Q: What does Stillinger-Weber (force field) give for HgCd₃S₂Te₂ (space group P3m1)?
A: The C44 is 23.14 GPa, the Poisson's ratio from the Hill-averaged bulk and shear moduli is 0.290, the longitudinal sound velocity vl (polycrystalline) is 3.612 km/s, the transverse elastic wave velocity in the polycrystal is 1.963 km/s and the Debye temperature (elastic) is 212.1 K.

Q: What does GGA-PBEsol give for YMgRh2Ge2 (space group P-3m1)?
A: The ΔHf is -0.8 eV atom⁻¹.

Task: estimate the PET-OMat-S (machine-learned potential) result for Zn₆SeTe₅ (space group P3m1).
Answer: isotropic shear modulus μ (Hill approximation) 21.36 GPa, polycrystalline Young's modulus (Hill) 55.19 GPa, C11 75.40 GPa, C12 34.69 GPa, C13 22.58 GPa and C33 87.45 GPa

Q: What does HSEsol give for ZrTa₂C₂ (space group Immm)?
A: The theoretical Eg is 0.0 eV.

Q: What does MACE-MPA-0 (machine-learned potential) give for SrPtO₃ (space group Imma) (-1% biaxial strain parallel to (100)) (remark: without LO-TO splitting)?
A: The highest optical phonon frequency at Γ is 534 cm-1.

Task: estimate the GGA-PBEsol result for AcCuSO₆ (space group P312).
Answer: isotropic shear modulus μ (Hill approximation) 55.26 GPa, polycrystalline Young's modulus (Hill) 147.5 GPa, C11 241.2 GPa, C12 121.5 GPa, C13 99.75 GPa and C33 216.8 GPa

Task: estimate the GGA-PBEsol result for LaMnSbO₆ (space group P312).
Answer: isotropic shear modulus μ (Hill approximation) 57.38 GPa, polycrystalline Young's modulus (Hill) 152.5 GPa, C11 261.4 GPa, C12 130.1 GPa, C13 100.5 GPa and C33 182.3 GPa

Q: What does DD-RSH-CAM+SOC give for T-YNbO₄ (uniaxial [001] strain of +0.75%)?
A: The theoretical lowest direct bandgap is 6.987 eV.
In experiments on YNbO4 (C2/c), the optical gap is 4.4 eV (at an unstated temperature, from Tauc plots of transmittance, on a single crystal).

Q: What does r²SCAN give for Cs₂Cd₂SPo₂ (space group C2/m) (uniaxial [001] strain of +2%)?
A: The strain energy per atom is 0.872 meV/atom and the uniaxial stress (tension positive) is 0.331 GPa.

Q: What does SCAN give for Al2GeTe (space group I-42d) (+1.5% shear strain between [100] and [001])?
A: The theoretical lowest direct bandgap is 1.252 eV.

Q: What does HSE give for cubic SrFeO₃ (-3% biaxial strain parallel to (110))?
A: The magnetic moment per atom is 0.8 μB per atom.
Measurements on unstrained SrFeO3 (Pm-3m) find a saturation moment per atom of 0.7 μB (in a saturating field, 4 K, pulsed-field magnetization along [111]).

Task: estimate the GGA-PBEsol result for AlB2-type ScB2 (space group P6/mmm).
Answer: N(E) within ~0.4 eV of EF 0.296 states/eV per atom, isotropic shear modulus μ (Hill approximation) 202.1 GPa, polycrystalline Young's modulus (Hill) 453.9 GPa, C11 510.4 GPa, C12 52.21 GPa and C13 77.33 GPa
In experiments on ScB2 (P6/mmm), the Young's modulus is 480 GPa (experiment quoted from Levchenko et al.).

Q: What does HSE give for Ti₂RhC (space group P6₃/mmc)?
A: The theoretical Eg is 0.0 eV.

Q: What does rev-vdW-DF2 give for Ge₂S₃ (space group R-3m)?
A: The N(E) within ~0.2 eV of EF is 0.371 states/eV per atom.

Q: What does r2SCAN+D3(BJ) give for Ca₂SCl₂ (space group P-3m1)?
A: The ΔHf is -2.7 eV atom⁻¹.

Q: What does r2SCAN+rVV10 give for rhombohedral BN (uniaxial [11-20] strain of +3%)?
A: The unit cell dimension a is 2.509 Å, the length of lattice vector c is 9.684 Å, the volumetric mass density is 2.302 g/cm³, the mean nearest-neighbour (NN) spacing is 1.445 Å, the minimum distance from B to its nearest neighbors is 1.445 Å and the distance from boron to the furthest atom in its first coordination sphere is 1.470 Å.
In experiments on unstrained BN (r-BN, R3m), a = 2.504, c = 10.01 Å. In experiments on unstrained BN (rhombohedral, R3m), the density is 2.25 g/cm³.

Task: estimate the r²SCAN result for CaLa₂Zn (space group P4/mmm) (-0.8% biaxial strain parallel to (100)).
Answer: N(E) within ~0.2 eV of EF 1.062 states/eV per atom, average Fermi velocity 2.551 10⁵ m/s, strain energy per atom 0.466 meV/atom and mean biaxial stress (tension positive) -0.305 GPa

Task: estimate the HSE12s result for Sr2RuAlO6 (space group Fm-3m) (+1.5% biaxial strain in the (001) plane, other dimensions held) (remark: not the ground state).
Answer: theoretical Eg 2.3 eV

Task: estimate the PET-MAD-S 1.6 (machine-learned potential) result for LuZrPSe (space group R3m).
Answer: ΔHf -1.7 eV atom⁻¹

Q: What does AM05 give for Sn₂Pb₃Se₂Te₃ (space group R3m)?
A: The theoretical Eg is 0.3 eV.

Q: What does r²SCAN give for CaInICl₂ (space group Cmc2₁)?
A: The ΔHf is -1.8 eV atom⁻¹.

Task: estimate the r²SCAN result for BaZnInSn (space group R3m).
Answer: basal-plane ρλ 24.22 10⁻¹⁶ Ω m² and c-axis resistivity scaling figure of merit (ρ0λ) 27.83 10⁻¹⁶ Ω m²

Q: What does r²SCAN give for Mn6FeCoNi4 (space group I4/mmm)?
A: The volume per atom is 12 Å³/atom.

Task: estimate the r²SCAN result for Sn₂Ge₃S₂Te₃ (space group Cm).
Answer: ΔHf -0.2 eV atom⁻¹

Q: What does optPBE-vdW give for Rb₂MgGeO₄ (space group I-4)?
A: The hole eff. mass (directional harmonic avg.) is 2.591 mₑ, the isotropic shear modulus μ (Hill approximation) is 24.85 GPa, the polycrystalline Young's modulus (Hill) is 65.15 GPa, the C11 is 120.2 GPa, the C12 is 27.45 GPa and the C13 is 45.92 GPa.

Task: estimate the r²SCAN result for Cd₃STe₂ (space group Imm2) (-1% biaxial strain parallel to (001)) (remark: without LO-TO splitting).
Answer: highest optical phonon frequency at Γ 262 cm-1

Q: What does r²SCAN give for Pb2O3 (space group P21/c) (at 8 GPa)?
A: The static dielectric constant κ is 29.
Experiment gives Pb2O3 (P21/c) at ambient pressure a static permittivity of 15 (powder, 300 K, dielectric measurement).

Task: estimate the r2SCAN+rVV10 result for RuPdP (space group P4/nmm).
Answer: ΔHf -0.5 eV atom⁻¹

Q: What does HSE give for Ta₃V₂W (space group Cmmm) (remark: without LO-TO splitting)?
A: The highest optical phonon frequency at Γ is 252 cm-1.

Task: estimate the GGA-PBEsol result for Li₂AcBSe₃S (space group Cm) (remark: without LO-TO splitting).
Answer: highest optical phonon frequency at Γ 635 cm-1

Q: What does rev-vdW-DF2 give for NiSn₃Pb (space group C222₁) (remark: doubtful: it includes the strain energy of another functional's geometry)?
A: The ΔHf is 0.0 eV atom⁻¹.

Task: estimate the r²SCAN result for MgPb₂Se₃ (space group P-3m1).
Answer: electron effective mass 0.25 mₑ